First-principles data

According to DFT (r2SCAN), Cu2HgGeS3Se (Cm) has a V/N of 21 Å³ per atom.

At the DFT-PBEsol level, Sr2HfBiO6 (P21/c, #14) shows a V/N of 14 Å³ per atom.

According to r2SCAN+rVV10, OsPt4Ni3 (I4/mmm) has a V/N of 13 Å³ per atom.

At the SOGGA level, SrPtP<sub>6</sub> (C2/m) shows a V/N of 20 Å³ per atom.

According to DFT (r2SCAN), zirconium monoboride (Pnma) has a V/N of 14 Å³ per atom.

According to DFT (r2SCAN), TiNbMoAl<sub>2</sub> (P-1) (+1% [001] uniaxial strain) has a V/N of 16 Å³ per atom.

According to MACE-MPA-0 (machine-learned potential), MnFe<sub>2</sub>Co<sub>4</sub>Pt<sub>2</sub> (P3m1) has a V/N of 13 Å³ per atom.

According to BLYP, AgAl2S4 (P-42m) (+1% biaxial strain in the (001) plane) has a V/N of 24 Å³ per atom.

As measured, C8H8ClNO6 (P-1) at ambient pressure has a volume of 10.37 Å³/atom (223 K, diffraction). According to r2SCAN+D3(BJ), C8H8ClNO6 (P-1) (at 2 GPa) has a V/N of 9 Å³ per atom.

At the DFT (LDA) level, Mn<sub>2</sub>FeAs (F-43m) shows a V/N of 11 Å³ per atom.

According to DFT-PBEsol, CsReCl<sub>6</sub> (R-3m) (pressurized to 2 GPa) has a V/N of 27 Å³ per atom.

At the r2SCAN+rVV10 level, PbSiOSe<sub>2</sub> (P2<sub>1</sub>2<sub>1</sub>2<sub>1</sub>) shows a V/N of 24 Å³ per atom.